First-principles data

Crystal; Symmetry; Case; Method; Volume [A^3/atom]; experimental value
NaIn3P2Te2; P-4m2; -3% biaxial strain in the (001) plane; CHGNet 0.3.0+D3(BJ) (machine-learned potential); 31; -
cubic NbCu3; Pm-3m; -; rSCAN; 14; -
ω-Zr; -; -; LDA; 22; Zr (Im-3m): volume 23.72 Å³/atom (diffraction)
tetragonal ScHfZr2; P4/mmm; -; PET-OMat-S (machine-learned potential); 23; -
triclinic Ga3Al2Bi4Sb; P1; -; LDA; 30; -
W4Nb3Mo; Cm; -; SevenNet-l3i5 (machine-learned potential); 17; -
β-WB; Cmcm; +1% [001] uniaxial strain; HSE06; 10; unstrained WB (I41/amd): volume 10.27 Å³/atom (diffraction)
triclinic SrCuAgGeSSe3; P1; -; MACE-MPA-0 (machine-learned potential); 24; -
1T-NbTe2; P-3m1; at 0.5 GPa; optB88-vdW; 28; NbTe2 (C2/m) at ambient pressure: volume 26.20 Å³/atom (diffraction)
rhombohedral Se4O9; R-3; -3% (0001) biaxial strain; r2SCAN+D3(BJ); 12; -
rhombohedral CaTiO3; R3c; -; PET-OMAD-S+D3(BJ) (machine-learned potential); 11; CaTiO3 (Pnma): volume 11.17 Å³/atom (298 K, diffraction)
rhombohedral Sc2C; R-3m; -; MS0; 18; -
tetragonal Sr2IrH5; I4mm; +2.4% [001] uniaxial strain; r2SCAN; 14; -
orthorhombic Ti3Sn; -; -; r2SCAN+rVV10; 18; -
Nb2CrCN2; Pm; -; AM05; 10; -
orthorhombic Yb2AgRu3Si4; C222; -; PET-OMat-S (machine-learned potential); 17; -